| compound | space group | case | method | remark | result | lab value |
|---|---|---|---|---|---|---|
| Li4Pd3 | R-3m | - | vdW-DF-cx | - | density 6.14 g/cm³; energy above competing phases 25 meV/atom; states at Fermi level 0.24 per eV per atom | - |
| Sn2Ni2VSc | R3m, No. 160 | - | strained cells' stresses (r2SCAN) | - | longitudinal modulus, as AMSET was given it 213 GPa | - |
| I-Cu2MoS4 | I-42m | - | an optimally tuned hybrid with spin-orbit coupling | - | calculated band gap 2.04 eV | - |
| IrScSb | F-43m, No. 216 | gap: HSE06 | Meep, on r2SCAN | - | mask's difference in best focus between two pitches 5.3 nm; contrast of the mask's dense lines 95.8 % | - |
| Tb2MgNi2 | P4/mbm | (201) surface, no spin | r2SCAN+rVV10 | - | work function 3.35 eV | - |
| Y2BC2 | I4/mmm, No. 139 | - | phonons alone in r2SCAN, at 300 K | - | mean free path of electrons at 300 K in r2SCAN, with any correction for spin-orbit coupling 5.1 nm; phonon-limited resistivity at 300 K in r2SCAN, with any correction for spin-orbit coupling 30.99 μΩ cm | - |
| MnMgTe2 | P-4m2, No. 115 | - | r2SCAN+rVV10 | without scattering by spins | lattice thermal conductivity along a at 300 K by the Boltzmann equation in r2SCAN 10.12 W/(m K); lattice thermal conductivity along b at 300 K by the Boltzmann equation in r2SCAN 10.12 W/(m K); lattice thermal conductivity along c at 300 K by the Boltzmann equation in r2SCAN 10.58 W/(m K); mean lattice thermal conductivity with one isotope of each element at 300 K by the Boltzmann equation in r2SCAN 10.55 W/(m K); lattice thermal conductivity in its best direction at 300 K by the Boltzmann equation in r2SCAN 10.58 W/(m K) | - |
| wurtzite-derived Mg2PN3 | - | - | r2SCAN+rVV10 | - | volume 10.7 Å³ per atom | volume = 10.87 Å³/atom (diffraction) |
| Zn3MgSe4(100) slab | P-43m, No. 215 | - | r2SCAN+rVV10 | - | surface energy 0.68 J/m² | - |
| BiIn2As | I-42d, No. 122 | - | r2SCAN+rVV10 | - | free path beyond which half of the heat is carried at 300 K by the Boltzmann equation in r2SCAN 193.0 nm; share of the heat-carrying phonons' scattering that is by four-phonon collisions at 300 K by the Boltzmann equation in r2SCAN 24.0 % | - |
| AuGaSn | P-6m2 | (0001) surface | r²SCAN | - | surface energy 0.41 J/m² | - |
| ThLi2N2 | P-3m1, No. 164 | - | r²SCAN | - | density 7.00 g/cm³; energy above competing phases -114 meV/atom; cohesive energy 4.95 eV/atom | ThLi2N2 (P-3): density = 6.98 g/cm³ (X-ray density) |